DFT results

crystal & symmetry & case & lab value & theory & remark & result \\
\hline
LiNbPt2 & P4/mmm & -1% biaxial strain in the (001) plane & - & r2SCAN & doubtful & average v$_{F}$ 5.884 10⁵ m/s; elastic strain energy 2.229 meV atom⁻¹ \\
C6H16O4P2 & P-1 & at 2 GPa & - & B1WC & - & calculated E$_{gap}$ 4.58 eV \\
hexagonal In$_{5}$C$_{3}$P & P6$_{3}$mc & - & - & SevenNet-0 (machine-learned potential) & - & mean atomic volume 18.6 A^3/atom \\
monoclinic K$_{4}$AuCuAsP & Cm & - & - & HSE06 & - & shortest bond length from K to its first coordination sphere 3.363 Å; maximum first-shell bond length around potassium 4.115 Å \\
cubic TeF$_{6}$ & Im-3m & under an applied pressure of 6 GPa & - & LDA & - & calculated E$_{gap}$ 4.65 eV \\
orthorhombic LuNiIn$_{2}$ & Cmcm & ε$_{biax}$ = +2.4% in the (001) plane & - & r2SCAN & - & unit-cell edge length a 4.343 Å; b lattice parameter 10.50 Å; lattice parameter c 7.128 Å; mass per unit volume 9.467 g/cm3; mean nearest-neighbour distance 2.694 Å; shortest bond length from In to its first coordination sphere 2.630 Å \\
RhLi7 & Fm-3m & - & - & SG4 & - & electronic DOS in a window of about ±0.2 eV centered on the Fermi energy 0.402 states/eV per atom; G$_{H}$ 10.94 GPa; VRH-averaged elastic modulus E 29.02 GPa; elastic modulus C$_{11}$ 33.41 GPa; elastic modulus C$_{12}$ 24.97 GPa; elastic modulus C$_{44}$ 20.27 GPa \\
Sc6LuGaO & F-43m & - & - & rMS-RPBEl & - & mean atomic volume 21.6 A^3/atom \\
C5H12O4 & I-4 & - & - & HSE06+BSE & - & exciton binding energy (lowest direct state) 1.390 eV; first bright exciton energy E$_{X}$ 5.567 eV; index of refraction at 589 nm (excitons included) 1.628 \\
monoclinic ordered Rb$_{0.5}$Li$_{0.5}$O$_{3}$ & C2/m & - & - & RPA@r2SCAN & - & formation energy -0.55 eV per atom \\
tetragonal Nb$_{5}$Ru & P4/mmm & - & - & MACE-MPA-0 (machine-learned potential) & - & min. optical phonon freq. at Γ (imag. as negative) 78.42 cm^-1 \\
ThSi2-type YSi$_{2}$ & I4$_{1}$/amd & ε$_{biax}$ = +1.2% in the (001) plane & - & r2SCAN-L & - & electronic DOS in a window of about ±0.2 eV centered on the Fermi energy 0.442 states/eV per atom; elastic strain energy 1.354 meV atom⁻¹; average in-plane stress (tensile positive) 0.869 GPa \\
TiPd & P4/nmm & on the lattice of TiAu & - & WC & - & electronic DOS in a window of about ±0.2 eV centered on the Fermi energy 1.171 states/eV per atom; average v$_{F}$ 2.506 10⁵ m/s \\
orthorhombic IrBiTe & Pmn2$_{1}$ & - & - & vdW-DF2 & - & Debye temperature Θ$_{D}$ from the average sound velocity 218.5 K \\
tetragonal RaCrS$_{2}$ & P4/nmm & (001)-plane biaxial strain: +4.5%, cell clamped out of plane & - & TASK & - & magnetic moment per atom 1.00 Bohr magnetons per atom \\
hexagonal CrP$_{2}$ & P6$_{3}$/mmc & - & - & HSE06 & - & calculated E$_{gap}$ 0.68 eV \\
tetragonal ordered AlP$_{0.5}$As$_{0.5}$ & P-4m2 & - & - & HSE06 & - & mean atomic volume 21.6 A^3/atom \\
tetragonal FeGa$_{3}$ & P4$_{2}$/mnm & under +2.25% shear between [100] and [001] & - & GLLB-SC & - & directionally averaged hole effective mass (harmonic mean) 0.842 m_e \\
triclinic Li$_{2}$BeSiTe$_{4}$ & P1 & - & - & HSE06 & - & effective mass of electrons 0.51 m_e \\
triclinic KPH & P1 & - & - & r2SCAN & - & G$_{H}$ 5.06 GPa; VRH-averaged elastic modulus E 13.48 GPa; Poisson's ratio (Voigt–Reuss–Hill average) 0.333; longitudinal sound velocity v$_{l}$ (polycrystalline) 3.607 km s⁻¹; transverse elastic wave velocity in the polycrystal 1.805 km s⁻¹ \\
HfZrSe2Te2 & P-3m1 & +0.5% biaxial strain in the (0001) plane & - & r2SCAN+D3(BJ) & - & elastic strain energy 0.350 meV atom⁻¹; average in-plane stress (tensile positive) 0.516 GPa \\
rhombohedral ordered Sn$_{0.5}$Si$_{0.5}$C$_{6}$ & R3m & - & - & PBEsol & - & formation energy 0.68 eV per atom \\
orthorhombic Ag$_{9}$Pt & Pmmm & - & - & PET-MAD-S 1.6 (machine-learned potential) & without LO-TO splitting & ω$_{max}$(Γ) 162 cm^-1 \\
Ba2BiSbO6 & R-3 & +0.5% biaxial strain in the (0001) plane & - & HSE06 & - & out-of-plane strain ε$_{⊥}$ for the (0001) orientation -0.421 % \\
monoclinic GeSbTe$_{3}$ & P2$_{1}$/m & under +0.75% shear between [010] and [100] & - & r2SCAN+rVV10 & - & mean nearest-neighbour distance 2.876 Å; shortest bond length from Ge to its first coordination sphere 2.762 Å; maximum first-shell bond length around germanium 3.139 Å \\
tetragonal Ti$_{3}$Mo$_{4}$ & I4/mmm & - & - & PBEsol & - & electronic DOS in a window of about ±0.2 eV centered on the Fermi energy 1.068 states/eV per atom \\
La2Rh4FeSb3 & P-4m2 & - & - & HSE06 & - & calculated E$_{gap}$ 0.00 eV \\
BiAsSe3 & P21/m & - & - & PBEsol & - & directionally averaged hole effective mass (harmonic mean) 0.522 m_e \\
C10H15N3O8 & P1 & - & volume 8.78 Å³/atom (291 K, diffraction) & PET-OMat-S+D3(BJ) (machine-learned potential) & - & mean atomic volume 8.7 A^3/atom \\
monoclinic C$_{7}$H$_{8}$S & P2$_{1}$ & - & - & DD-r2SCANH & - & calculated minimum direct energy gap 6.625 eV \\
Cr2TaNbC4 & P2/m & - & - & HSE06 & - & magnetic moment per atom 0.65 Bohr magnetons per atom \\
GaAlSe2 & P-6m2 & -1% biaxial strain in the (0001) plane & - & HSE06+D3 & - & out-of-plane strain ε$_{⊥}$ for the (0001) orientation 0.532 % \\